PdPtSi2 (space group P4mm); PET-OMat-S (machine-learned potential); cell volume per atom 15 Å³/atom
Mo5Ge3 (space group I4/mcm), -0.75% uniaxial strain along [110]; PET-OMat-S (machine-learned potential); E(ε) − E(0) 0.764 meV/atom; σ (uniaxial, tension positive) -2.173 GPa
HfCo3 (space group Pm-3m); DFT-r2SCAN; cell volume per atom 13 Å³/atom
HgBeS2 (space group R3m); HSE06@PBE; theoretical direct gap Eg,dir 1.873 eV
C8H7BrO2Ru (space group P-1); HSE06+D3(BJ); theoretical direct gap Eg,dir 3.760 eV
LuInPbCl6 (space group P312); HSE06+BSE (remark: doubtful); Eb (lowest direct exciton) 0.857 eV; E_opt (first bright exciton) 3.844 eV; refractive index n at 589 nm with electron-hole interaction 2.091
Sc3Ti3FeBiSb (space group P-62c); DFT-PBEsol; cell volume per atom 20 Å³/atom
Ag2CdSiSe2Te2 (space group Cm); PET-OMat-S (machine-learned potential); formation energy -0.3 eV atom⁻¹
Ta4CrW3N4 (space group I4mm), +3% biaxial strain in the (001) plane, other dimensions held; DFT-r2SCAN (remark: doubtful); E(ε) − E(0) 51.47 meV/atom
CeSc2In3 (space group P4/mmm); DFT-HSE06 (remark: doubtful: it includes the strain energy of another functional's geometry); formation energy -0.5 eV atom⁻¹
Ir5Al6 (space group Immm); MACE-MPA-0 (machine-learned potential); lowest optical phonon frequency at Γ (imaginary shown as negative) 95.46 1/cm
NaTlZn2P2 (space group P-3m1); DFT-r2SCAN; single-crystal elastic constant C13 16.63 GPa; single-crystal elastic constant C33 50.41 GPa; single-crystal elastic constant C44 18.16 GPa; polycrystalline Poisson's ratio ν (Hill average) 0.241; isotropic aggregate VP 4.044 km s⁻¹; polycrystalline shear wave velocity 2.363 km s⁻¹
PbSnZn2S4 (space group R3m); DFT-PBEsol; formation energy -0.5 eV atom⁻¹
LuIrAl (space group P-62m), on the lattice of UIrAl; DFT-r2SCAN; near-Fermi-level density of states (DOS, window half-width ≈ 0.2 eV) 0.683 states/eV per atom
Li2CdSiS3Te (space group Cm); DFT-HSE06; mass per unit volume 3.458 g/cm3; mean nearest-neighbour distance 2.304 angstrom; cell length a 8.125 angstrom; b-axis lattice constant 7.904 angstrom; cell parameter along the c axis 6.853 angstrom; lattice angle β of the conventional cell 124.4 deg
GaAl3P4 (space group Pmm2), +1.5% biaxial strain in the (100) plane, other dimensions held; GAM (remark: without LO-TO splitting); highest phonon wavenumber at q = 0 (without LO–TO splitting) 419 1/cm
W2GeSn3 (space group Cm); TPSS; near-Fermi-level density of states (DOS, window half-width ≈ 0.2 eV) 0.279 states/eV per atom
CuAu-ordered CuInS2 (space group P-4m2); WC; single-crystal elastic constant C44 34.95 GPa; polycrystalline Poisson's ratio ν (Hill average) 0.349; isotropic aggregate VP 4.799 km s⁻¹; polycrystalline shear wave velocity 2.310 km s⁻¹; θD from the mean sound velocity 280.9 K; vs experiment: CuInS2 (chalcopyrite, I-42d): Debye temperature = 273 K (low-temperature limit, T to 0 K)
Sn2SeTe, free-standing 2D crystal, +1% biaxial strain in its plane; evGW0@r2SCAN; theoretical bandgap 1.9 eV
S (space group P2_1/c), -1% biaxial strain in the (010) plane; rev-vdW-DF2; cell volume per atom 24 Å³/atom; vs experiment: unstrained S (P21/c): volume = 24.41 Å³/atom (diffraction)
C8O4S2 (space group Pnnm), on the lattice of C8O4Se2; r2SCAN+D4; hole eff. mass (directional harmonic avg.) 1.599 m0
TiMnRu2 (space group P4/mmm); PBEsol+DMFT; theoretical bandgap 0.0 eV
ZrTi2Pt2NiGe3 (space group Imm2); DFT-HSE06; theoretical bandgap 1.1 eV
Ti4VIn3 (space group I4/mmm), +3% uniaxial strain along [100]; r2SCAN+SOC; cell volume per atom 18 Å³/atom